Simulation summary

scheelite-type YVO$_{4}$ (I4$_{1}$/a) | GGA-PBEsol | Hill shear modulus 60.62 GPa | Hill Young's modulus E$_{H}$ 160.8 GPa | elastic constant C$_{11}$ 250.3 GPa | elastic constant C$_{12}$ 127.3 GPa | elastic constant C$_{13}$ 104.0 GPa [experiment: YVO4 (I41/amd): Young's modulus = 133 GPa]
Sr$_{2}$CaB$_{2}$O$_{6}$ (C2/m) | GGA-PBEsol | Hill shear modulus 41.38 GPa | Hill Young's modulus E$_{H}$ 108.8 GPa | highest zone-center phonon frequency of the computed cell 1252 cm⁻¹ | ν$_{H}$ 0.314 | polycrystalline longitudinal elastic wave velocity v$_{l}$ 6.126 km s⁻¹ | S-wave velocity of the polycrystalline material 3.188 km s⁻¹
BaRaZrSnO$_{6}$ (F$\bar{4}$3m) | LDA | Hill shear modulus 100.4 GPa | Hill Young's modulus E$_{H}$ 251.6 GPa | highest zone-center phonon frequency of the computed cell 772.1 cm⁻¹ | alloy formation enthalpy from the Fm$\bar{3}$m parent compounds Ra$_{2}$ZrSnO$_{6}$ and Ba$_{2}$ZrSnO$_{6}$ 1.628 meV/atom | ν$_{H}$ 0.254 | polycrystalline longitudinal elastic wave velocity v$_{l}$ 6.217 km s⁻¹
RbAgF2 (R-3m) | SevenNet-l3i5 (machine-learned potential) | Hill shear modulus 4.04 GPa | Hill Young's modulus E$_{H}$ 11.11 GPa | elastic constant C$_{11}$ 18.16 GPa | elastic constant C$_{12}$ 8.29 GPa | elastic constant C$_{13}$ 13.03 GPa | elastic constant C$_{33}$ 43.59 GPa
antiperovskite Ti3InC (Pm-3m) | PET-OMAD-S (machine-learned potential) | Hill shear modulus 79.05 GPa | Hill Young's modulus E$_{H}$ 201.0 GPa | elastic constant C$_{11}$ 283.4 GPa | elastic constant C$_{12}$ 78.38 GPa | elastic constant C$_{44}$ 66.37 GPa | highest zone-center phonon frequency of the computed cell 653.2 cm⁻¹
MgNb$_{2}$Rh$_{3}$ (P4/mmm) | PET-OMat-S (machine-learned potential) | Hill shear modulus 58.81 GPa | Hill Young's modulus E$_{H}$ 156.9 GPa | elastic constant C$_{11}$ 229.5 GPa | elastic constant C$_{12}$ 113.8 GPa | elastic constant C$_{13}$ 129.7 GPa | elastic constant C$_{33}$ 217.1 GPa
Ga2AlIn2As5 (R3m) | PET-OMat-S (machine-learned potential) | Hill shear modulus 31.59 GPa | Hill Young's modulus E$_{H}$ 79.45 GPa | elastic constant C$_{11}$ 100.0 GPa | elastic constant C$_{12}$ 33.23 GPa | elastic constant C$_{13}$ 27.55 GPa | elastic constant C$_{33}$ 115.4 GPa
InAlBP$_{3}$ (Cm) | PET-OMAD-S (machine-learned potential) | Hill shear modulus 48.42 GPa | Hill Young's modulus E$_{H}$ 123.5 GPa | ν$_{H}$ 0.275 | H$_{V}$ (empirical estimate) 7.311 GPa | polycrystalline longitudinal elastic wave velocity v$_{l}$ 6.495 km s⁻¹ | S-wave velocity of the polycrystalline material 3.617 km s⁻¹
half-Heusler TaFeSb (F-43m) | PET-OMat-S (machine-learned potential) | Hill shear modulus 78.66 GPa | Hill Young's modulus E$_{H}$ 204.6 GPa | elastic constant C$_{11}$ 317.1 GPa | elastic constant C$_{12}$ 97.56 GPa | elastic constant C$_{44}$ 62.78 GPa | ν$_{H}$ 0.300
Ba2AuO2Cl (R-3m) | MACE-MPA-0 (machine-learned potential) | Hill shear modulus 12.75 GPa | Hill Young's modulus E$_{H}$ 34.44 GPa | elastic constant C$_{11}$ 59.18 GPa | elastic constant C$_{12}$ 33.21 GPa | elastic constant C$_{13}$ 25.36 GPa | elastic constant C$_{33}$ 60.30 GPa
LaIr3Zn2 (P6/mmm) | SevenNet-0 (machine-learned potential) | Hill shear modulus 35.75 GPa | Hill Young's modulus E$_{H}$ 99.32 GPa | elastic constant C$_{11}$ 174.3 GPa | elastic constant C$_{12}$ 115.2 GPa | elastic constant C$_{13}$ 125.9 GPa | elastic constant C$_{33}$ 314.0 GPa
YIn (R$\bar{3}$m) | PET-OMAD-S (machine-learned potential) | Hill shear modulus 22.86 GPa | Hill Young's modulus E$_{H}$ 60.74 GPa | highest zone-center phonon frequency of the computed cell 162.0 cm⁻¹ | ν$_{H}$ 0.328 | polycrystalline longitudinal elastic wave velocity v$_{l}$ 3.668 km s⁻¹ | S-wave velocity of the polycrystalline material 1.854 km s⁻¹
HfNbCr$_{4}$ (F$\bar{4}$3m) | MACE-MPA-0 (machine-learned potential) | Hill shear modulus 69.10 GPa | Hill Young's modulus E$_{H}$ 186.0 GPa | elastic constant C$_{11}$ 275.5 GPa | elastic constant C$_{12}$ 164.5 GPa | elastic constant C$_{44}$ 79.99 GPa | ν$_{H}$ 0.346
CdZn$_{2}$S$_{2}$Te (P3m1) | LDA | Hill shear modulus 25.32 GPa | Hill Young's modulus E$_{H}$ 67.26 GPa | elastic constant C$_{11}$ 103.9 GPa | elastic constant C$_{12}$ 46.26 GPa | elastic constant C$_{13}$ 42.52 GPa
Cu$_{2}$Hg$_{2}$Sc$_{2}$TeS$_{5}$ (P1) | GGA-PBEsol | Hill shear modulus 11.70 GPa | Hill Young's modulus E$_{H}$ 33.06 GPa | ν$_{H}$ 0.413 | polycrystalline longitudinal elastic wave velocity v$_{l}$ 3.811 km s⁻¹ | S-wave velocity of the polycrystalline material 1.468 km s⁻¹
Cs$_{2}$Hg$_{3}$Ti$_{2}$S$_{8}$ (P$\bar{1}$) | GGA-PBEsol | Hill shear modulus 8.27 GPa | Hill Young's modulus E$_{H}$ 21.30 GPa | ν$_{H}$ 0.287 | polycrystalline longitudinal elastic wave velocity v$_{l}$ 2.369 km s⁻¹ | S-wave velocity of the polycrystalline material 1.295 km s⁻¹
Ti$_{5}$Ni$_{3}$ (P4/mmm) | MACE-MPA-0 (machine-learned potential) | Hill shear modulus 37.76 GPa | Hill Young's modulus E$_{H}$ 103.7 GPa | elastic constant C$_{11}$ 193.9 GPa | elastic constant C$_{12}$ 108.1 GPa | elastic constant C$_{13}$ 122.7 GPa | elastic constant C$_{33}$ 144.8 GPa
BaP$_{2}$O$_{6}$ (P$\bar{3}$1m) | PET-MAD-S 1.6 (machine-learned potential) | Hill shear modulus 99.48 GPa | Hill Young's modulus E$_{H}$ 243.4 GPa | elastic constant C$_{11}$ 367.0 GPa | elastic constant C$_{12}$ 89.94 GPa | elastic constant C$_{13}$ 51.03 GPa | elastic constant C$_{33}$ 239.5 GPa
rock-salt RbI (Fm$\bar{3}$m) | GGA-PBEsol | Hill shear modulus 5.30 GPa | Hill Young's modulus E$_{H}$ 13.71 GPa | elastic constant C$_{11}$ 27.36 GPa | elastic constant C$_{12}$ 2.93 GPa | elastic constant C$_{44}$ 2.79 GPa [experiment: shear modulus = 5.03 GPa (NaCl structure, polycrystal, 298 K, Voigt-Reuss-Hill average of single-crystal constants, from single-crystal elastic constants), Young's modulus = 13 GPa (polycrystal, 298 K), C11 = 25.8 GPa (on a single crystal), C12 = 3.68 GPa (cubic, single crystal, 260 K), C44 = 2.79 GPa (300 K)]
NaTiFeBiO$_{6}$ (R3) | GGA-PBEsol (remark: doubtful) | Hill shear modulus 81.11 GPa | Hill Young's modulus E$_{H}$ 201.3 GPa | elastic constant C$_{11}$ 284.8 GPa | elastic constant C$_{12}$ 118.3 GPa | elastic constant C$_{13}$ 61.78 GPa | elastic constant C$_{33}$ 170.3 GPa
Zn$_{2}$PbSiSbP$_{3}$ (P1) | GGA-PBEsol | Hill shear modulus 34.48 GPa | Hill Young's modulus E$_{H}$ 88.31 GPa | ν$_{H}$ 0.281 | polycrystalline longitudinal elastic wave velocity v$_{l}$ 4.633 km s⁻¹ | S-wave velocity of the polycrystalline material 2.559 km s⁻¹ | Debye temperature Θ$_{D}$ from the average sound velocity 299.0 K
LaInF6 (Fm-3m) | GGA-PBEsol | Hill shear modulus 26.08 GPa | Hill Young's modulus E$_{H}$ 70.11 GPa | elastic constant C$_{11}$ 189.7 GPa | elastic constant C$_{12}$ 17.56 GPa | elastic constant C$_{44}$ 8.18 GPa
Y$_{2}$SnTe$_{4}$ (C2/m) | LDA | Hill shear modulus 18.41 GPa | Hill Young's modulus E$_{H}$ 47.13 GPa | ν$_{H}$ 0.280 | polycrystalline longitudinal elastic wave velocity v$_{l}$ 3.230 km s⁻¹ | S-wave velocity of the polycrystalline material 1.787 km s⁻¹
Be4SO3 (P-43m) | HSE | Hill shear modulus 122.1 GPa | Hill Young's modulus E$_{H}$ 296.9 GPa | highest zone-center phonon frequency of the computed cell 970.5 cm⁻¹ | alloy formation enthalpy from the F$\bar{4}$3m parent compounds BeS and BeO 296.0 meV/atom | ν$_{H}$ 0.216 | polycrystalline longitudinal elastic wave velocity v$_{l}$ 10.91 km s⁻¹
Na$_{3}$AuO (Pm$\bar{3}$m) | MACE-MPA-0 (machine-learned potential) | Hill shear modulus 21.08 GPa | Hill Young's modulus E$_{H}$ 52.56 GPa | elastic constant C$_{11}$ 63.69 GPa | elastic constant C$_{12}$ 19.99 GPa | elastic constant C$_{44}$ 20.59 GPa | ν$_{H}$ 0.246
AgTlTe (Pnma) | GGA-PBEsol | Hill shear modulus 11.91 GPa | Hill Young's modulus E$_{H}$ 32.88 GPa | ν$_{H}$ 0.381 | polycrystalline longitudinal elastic wave velocity v$_{l}$ 2.610 km s⁻¹ | S-wave velocity of the polycrystalline material 1.145 km s⁻¹
Ta8ZrNb3 (C2/m) | PET-OMAD-S (machine-learned potential) | Hill shear modulus 21.95 GPa | Hill Young's modulus E$_{H}$ 62.92 GPa | highest zone-center phonon frequency of the computed cell 182.3 cm⁻¹ | alloy formation enthalpy from the I4/mmm parent compounds Ta$_{2}$Nb and Ta$_{2}$Zr 10.79 meV/atom | ν$_{H}$ 0.433 | polycrystalline longitudinal elastic wave velocity v$_{l}$ 3.643 km s⁻¹
SrMg2Bi2 (P-3m1) | PET-OMAD-S (machine-learned potential) | Hill shear modulus 22.03 GPa | Hill Young's modulus E$_{H}$ 55.29 GPa | elastic constant C$_{11}$ 69.97 GPa | elastic constant C$_{12}$ 25.22 GPa | elastic constant C$_{13}$ 23.34 GPa | elastic constant C$_{33}$ 56.32 GPa
Sb$_{2}$ScAlO$_{6}$ (R3m) | GGA-PBEsol | Hill shear modulus 41.36 GPa | Hill Young's modulus E$_{H}$ 108.9 GPa | elastic constant C$_{11}$ 207.7 GPa | elastic constant C$_{12}$ 96.48 GPa | elastic constant C$_{13}$ 38.80 GPa | elastic constant C$_{33}$ 153.2 GPa
AgCd2GaO4 (Pmn21) | GGA-PBEsol | Hill shear modulus 16.59 GPa | Hill Young's modulus E$_{H}$ 47.15 GPa | ν$_{H}$ 0.421 | polycrystalline longitudinal elastic wave velocity v$_{l}$ 4.298 km s⁻¹ | S-wave velocity of the polycrystalline material 1.589 km s⁻¹ | Debye temperature Θ$_{D}$ from the average sound velocity 219.1 K
ScInY$_{2}$N$_{4}$ (C2/m) | PET-OMat-S (machine-learned potential) | Hill shear modulus 98.70 GPa | Hill Young's modulus E$_{H}$ 247.1 GPa | ν$_{H}$ 0.252 | polycrystalline longitudinal elastic wave velocity v$_{l}$ 7.010 km s⁻¹ | S-wave velocity of the polycrystalline material 4.038 km s⁻¹ | Debye temperature Θ$_{D}$ from the average sound velocity 560.7 K
Cs3Li2Br5 (Imm2) | PET-OMAD-S (machine-learned potential) | Hill shear modulus 7.80 GPa | Hill Young's modulus E$_{H}$ 20.11 GPa | ν$_{H}$ 0.289 | polycrystalline longitudinal elastic wave velocity v$_{l}$ 2.518 km s⁻¹ | S-wave velocity of the polycrystalline material 1.371 km s⁻¹ | Debye temperature Θ$_{D}$ from the average sound velocity 142.7 K